Calculated properties

| Formula | Symmetry | System | Method | Remark | Result | experimental value |
|---|---|---|---|---|---|---|
| Sc5GeSeS4 | C2/m | +3.6% biaxial strain in the (010) plane, other dimensions held | r2SCAN meta-GGA | - | mean distance to the nearest neighbour 2.640 Å; shortest distance from Se to its first shell of neighbours 2.703 Å; longest distance from Se to its first shell of neighbours 2.775 Å | - |
| MnP-type MoAs | Pnma | - | r2SCAN meta-GGA | - | density of states within about 0.2 eV of the Fermi level 0.539 states/eV per atom | - |
| trigonal SnCdS | P3m1 | (0001) plane strained biaxially by +2.4% | CHGNet 0.3.0 (machine-learned potential) | - | volume 24.9 Å³ per atom | - |
| monoclinic CuBS$_{2}$ | P2$_{1}$ | [001] axis strained uniaxially by +0.75% | DFT-LDA | - | hole mass (harmonic mean over directions) 1.611 m_e | - |
| monoclinic C$_{3}$H$_{3}$BrN$_{2}$O$_{3}$ | P2$_{1}$/m | +1% biaxial strain parallel to (001), zero out-of-plane strain | HISS | - | theoretical band gap 4.73 eV | - |
| MnH₂ (manganese(II) hydride) | #60 | at the lattice parameters of MgH₂ | PBEsol+DMFT | - | largest lasting moment of a d shell in the paramagnet 3.767 μB; largest instantaneous moment of a d shell 3.884 μB | - |
| orthorhombic SnO | Pca2$_{1}$ | - | DFT-LDA | - | volume 17.5 Å³ per atom | SnO (P4/nmm): volume 17.46 Å³/atom (diffraction) |
| tetragonal Co$_{6}$BSnPb | P4/nmm | - | SevenNet-l3i5 (machine-learned potential) | - | volume 12.4 Å³ per atom | - |
| orthorhombic In$_{3}$Au$_{2}$Sb$_{2}$ | Fmm2 | - | DFT (PBEsol) | - | volume 22.8 Å³ per atom | - |
| rhombohedral PdPt$_{2}$Ca$_{3}$Sr | R3m | R3m ordering, 25% unlike pairs | r2SCAN meta-GGA | - | volume 25.0 Å³ per atom | - |
| trigonal ordered Mg$_{0.5}$Cd$_{0.5}$S | P3m1 | using the MgZnS$_{2}$ cell parameters | PET-MAD-S 1.6 (machine-learned potential) | without LO-TO splitting | top optical phonon 404 cm⁻¹ | - |
| hexagonal PtLa$_{2}$P$_{2}$ | P6$_{3}$/mmc | - | r2SCAN meta-GGA | - | density of states within about 0.2 eV of the Fermi level 0.249 states/eV per atom | - |
| monoclinic In$_{6}$AuNiCoPd | Pm | (001) plane strained biaxially by +1.5% | DFT (PBEsol) | - | density of states within about 0.2 eV of the Fermi level 0.352 states/eV per atom; mean in-plane stress, positive in tension 2.548 GPa | - |
| orthorhombic ordered Ba$_{0.5}$Sr$_{0.5}$ZrO$_{3}$ | Imm2 | - | r2SCAN meta-GGA | - | lattice constant a 5.893 Å; lattice constant b 8.291 Å; lattice constant c 5.906 Å; density 5.794 g/cm³; mean distance to the nearest neighbour 2.205 Å; shortest distance from O to its first shell of neighbours 2.095 Å | - |
| orthorhombic Ru$_{2}$SrGeAs | Fmm2 | Fmm2 site ordering | vdW-DF3-opt1 | doubtful: it includes the strain energy of another functional's geometry | energy relative to the I4mm order 0.666 meV/atom | - |
| Li2BaNb2O7 | I4/mmm | - | r2SCAN meta-GGA | - | density 5.198 g/cm³; mean distance to the nearest neighbour 2.043 Å; lattice constant a 4.002 Å; lattice constant c 17.92 Å; mean distance from the Ba site to its 12 nearest neighbours 2.836 Å | - |
| monoclinic ordered HgCuS$_{1.5}$Te$_{0.5}$ | Cm | - | DFT-LDA | - | density of states within about 0.2 eV of the Fermi level 0.544 states/eV per atom | - |
| monoclinic ordered K$_{2}$Cd$_{0.5}$Zn$_{0.5}$Sn | Cm | - | r2SCAN meta-GGA | - | density 3.238 g/cm³; mean distance to the nearest neighbour 3.176 Å; lattice constant a 15.35 Å; lattice constant b 10.88 Å; lattice constant c 10.55 Å; β of the conventional cell 93.72 ° | - |
| orthorhombic Ni$_{2}$Co$_{3}$RuTa$_{2}$ | Cmmm | - | mBEEF | doubtful: it includes the strain energy of another functional's geometry | energy of formation -0.28 eV per atom | - |
| Ga$_{2}$CdO$_{4}$ spinel | - | under 4 GPa pressure | r2SCAN meta-GGA | - | elastic constant C44 91.37 GPa; Poisson's ratio (Hill average) 0.369; longitudinal speed of sound in a polycrystal 6.467 km/s; transverse speed of sound in a polycrystal 2.943 km/s; elastic Debye temperature 440.4 K | - |
| orthorhombic Cd$_{3}$AuSr$_{4}$ | Pmm2 | - | HSE06 hybrid DFT | - | density of states within about 0.2 eV of the Fermi level 0.680 states/eV per atom | - |
| TiVO4 | I-4m2 | -1.5% biaxial strain in the (001) plane | DFT (PBEsol) | - | net moment 0.16 μB per atom | - |
| NiPtCu12 | P-1 | - | DFT (PBEsol) | - | volume 11.6 Å³ per atom | - |
| In2Al4As5Bi | P3m1 | -2.25% biaxial strain in the (0001) plane, other dimensions held | r2SCANh | - | theoretical band gap 0.83 eV | - |